First-principles data

Task: estimate the HSE06 result for In3Al3NP5 (P3m1, trigonal) (ε_[1-100] = +1.5%, uniaxial).
Answer: computed band gap 0.27 eV

Task: estimate the HISS result for BaSrBi10 (C2/m) (+4.5% shear strain between [010] and [100]) (remark: doubtful: it relaxed to a cell whose proportions differ from the given one's by over 8%).
Answer: density of states within about 0.4 eV of the Fermi level 0.343 states/eV per atom, energy relative to the unstrained cell 2.688 meV/atom and shear stress 0.557 GPa

Q: What does rVV10 give for SnSe (P3m1, trigonal) ((0001) biaxial strain, ε = -2.4%) (remark: doubtful: it relaxed to a cell whose proportions differ from the given one's by over 8%)?
A: The density of states within about 0.2 eV of the Fermi level is 0.100 states/eV per atom, the energy relative to the unstrained cell is 5.487 meV/atom and the mean in-plane stress, positive in tension is -1.257 GPa.

Task: estimate the r²SCAN result for Pd3AgCu2 (P4/mmm, tetragonal).
Answer: volume 14.2 Å³ per atom

Task: estimate the HSE06 result for cubic perovskite CaZrO3.
Answer: volume 13.8 Å³ per atom
Experiment gives it a volume of 12.99 Å³/atom (diffraction).

Task: estimate the PBEsol result for Sc3In2Al2N7 (R-3m, rhombohedral) ((0001) biaxial strain, ε = +1%).
Answer: energy relative to the unstrained cell 3.244 meV/atom and mean in-plane stress, positive in tension 4.760 GPa

Task: estimate the SevenNet-l3i5 (machine-learned potential) result for Cu2FeSiS4 (I-42m) (remark: not the ground state).
Answer: volume 18.0 Å³ per atom

Q: What does r²SCAN give for ordered In0.75Ga0.25P0.75Sb0.25 (R3m, rhombohedral) (ε_[1-100] = -1.5%, uniaxial) (remark: without LO-TO splitting)?
A: The top optical phonon is 354 cm⁻¹.

Task: estimate the LDA result for Ti4BN3 (Pm-3m, cubic).
Answer: Poisson's ratio (Hill average) 0.222, longitudinal speed of sound in a polycrystal 10.15 km/s, transverse speed of sound in a polycrystal 6.068 km/s and elastic Debye temperature 945.1 K

Q: What does AM05 give for Pt4Cu (I4/mmm, tetragonal)?
A: The computed band gap is 0.00 eV.

Task: estimate the PET-OMat-S (machine-learned potential) result for ordered Sc3Pd2Al0.5In0.5 (I4/mmm, tetragonal).
Answer: lowest optical phonon at the zone centre (negative if imaginary) 51.53 cm⁻¹

Task: estimate the vdW-DF3-opt1 result for B2AsP (Cm, monoclinic).
Answer: computed band gap 1.02 eV